In experiments on Si3N4 (P63/m), the electronic permittivity is 4. RPBE predicts that β-Si3N4 has a mean electronic relative permittivity of 4.223.
When GeO2 (P42/mnm) is measured, the electronic permittivity is 4.4 (along c). DFT-PBEsol predicts that ideal beta-cristobalite GeO2 has a mean electronic relative permittivity of 2.379.
DFT-PBE predicts that antifluorite K2Se [Fm-3m] has a mean electronic relative permittivity of 3.302, a long-wavelength refractive index (mean over directions) of 1.817, a birefringence (extraordinary less ordinary index) of 0.000 and a lowest optical phonon at the zone centre (negative if imaginary) of 117.4 cm⁻¹.
PBE+U+D3(BJ) gives Mg1 O2 Zn1 [P-4m2] (-0.75% biaxial strain in the (001) plane) a mean electronic relative permittivity of 3.699.